Task: estimate the revPBE result for lead(II) metasilicate (PbSiO3) in Pm-3m, cubic.
Answer: volume 10.8 Å³ per atom
Measurements on PbSiO3 (P2/c) find a volume of 14.93 Å³/atom (diffraction).

Task: estimate the DFT-PBEsol result for Mo2 S8 Sn1 Ti1 in C2/m, monoclinic.
Answer: volume 19.5 Å³ per atom

Task: estimate the PET-OMAD-S (machine-learned potential) result for PtInGa in F-43m.
Answer: volume 19.6 Å³ per atom

Task: estimate the SevenNet-0 (machine-learned potential) result for In3AsSb2 in P3m1 (+1% biaxial strain in the (0001) plane).
Answer: volume 34.5 Å³ per atom

Task: estimate the DFT-PBEsol result for Fe1 Mn2 Ni4 Pt1 in Pmm2, orthorhombic.
Answer: volume 11.5 Å³ per atom

Q: What does PBE+D3(BJ) give for Bi1 H2 S6 Ta1 in R3, rhombohedral?
A: The volume is 17.3 Å³ per atom.

Task: estimate the DFT-PBE result for Ho1 Ni10 Si2 in P4/nmm, tetragonal.
Answer: volume 11.9 Å³ per atom
Experimentally, it has a volume of 11.98 Å³/atom (diffraction).

Q: What does DFT-PBEsol give for Hg1 Mg1 O2 in P3m1, trigonal?
A: The volume is 14.4 Å³ per atom.

Q: What does DFT-r2SCAN give for S8 Sn2 V1 W1 in C2/m, monoclinic?
A: The volume is 22.2 Å³ per atom.

Task: estimate the PET-OMat-S (machine-learned potential) result for Co1 Fe1 in Cmmm, orthorhombic (at 4 GPa).
Answer: volume 11.1 Å³ per atom
When Co1 Fe1 (Pm-3m) at ambient pressure is measured, the volume is 11.66 Å³/atom (diffraction).

Task: estimate the DFT-r2SCAN result for Mo3 W1 in Cmmm, orthorhombic.
Answer: volume 15.8 Å³ per atom

Task: estimate the MACE-MPA-0 (machine-learned potential) result for Ti3MoN2 in Imm2.
Answer: volume 12.5 Å³ per atom